Simulation summary

Cu12Ga3Ge (space group Fmm2) was studied in AM05, where its computed band gap equals 0.00 eV.
Within SevenNet-l3i5 (machine-learned potential), Cu2NF (space group I4_1/amd) is found to have a formation energy of -0.01 eV/atom.
Within rVV10, Mn4Fe3Ni (space group I4/mmm) is found to have a magnetic moment of 1.73 μB/atom.
TaMoSi3C5 (space group R3m) was studied in SevenNet-l3i5 (machine-learned potential), where its bulk modulus equals 201 GPa.
HgCdZn2TeSe3 (space group Pm) was studied in DFT-PBEsol, where its formation energy equals -0.43 eV/atom.
Si3C2Ge (space group C222) (at 6 GPa) was studied in DFT (LDA), where its density of states within about 0.4 eV of the Fermi level equals 0.108 states/eV per atom.
SrBi2O6 (space group P-31m) was studied in MN12-SX, where its computed smallest direct gap equals 2.908 eV.
Within DFT (r2SCAN), SnGePb4 (space group Cm) is found to have a density of states within about 0.2 eV of the Fermi level of 0.205 states/eV per atom.
Within hybrid DFT (HSE06), Pb3Be2S5 (space group R3m) is found to have a computed smallest direct gap of 1.851 eV.
W4Mo3 (space group I4/mmm) was studied in PET-MAD-S 1.6 (machine-learned potential), where its lowest optical phonon at the zone centre (negative if imaginary) equals 70.60 cm⁻¹.
CrB-type tungsten monoboride (+2.4% biaxial strain in the (001) plane, other dimensions held) was studied in HSE03, where its density of states within about 0.2 eV of the Fermi level equals 0.372 states/eV per atom, its mean Fermi velocity equals 7.144 10⁵ m/s, its energy relative to the unstrained cell equals 30.13 meV/atom and its mean in-plane stress, positive in tension equals 18.37 GPa.
Within DFT-PBEsol, GdNbO4 (space group C2/c) is found to have a lattice constant a of 7.053 Å, a lattice constant b of 11.03 Å, a lattice constant c of 5.083 Å, a density of 6.995 g/cm³, a mean distance to the nearest neighbour of 1.957 Å and a β of the conventional cell of 131.0 °. In experiments on GdNbO4 (C2/c), b = 11.09 Å (diffraction, on the paper's own axes).
AuSnBi (space group P-43m) was studied in LAK (remark: doubtful), where its density of states within about 0.4 eV of the Fermi level equals 0.526 states/eV per atom.
Within DFT (r2SCAN), Na3Sc3Ga2N6 (space group P-6) (+0.8% biaxial strain in the (0001) plane) is found to have a lattice constant a of 6.958 Å, a lattice constant c of 4.508 Å, a density of 3.754 g/cm³, a mean distance to the nearest neighbour of 2.016 Å, a shortest distance from Ga to its first shell of neighbours of 1.867 Å and a longest distance from Ga to its first shell of neighbours of 1.914 Å.
Cr2ZrS4 (space group C2/m) (no spin) was studied in DFT-PBEsol, where its volume equals 15.6 Å³/atom.
Nb2AlW12 (space group I4/m) was studied in DFT (r2SCAN), where its volume equals 16.0 Å³/atom.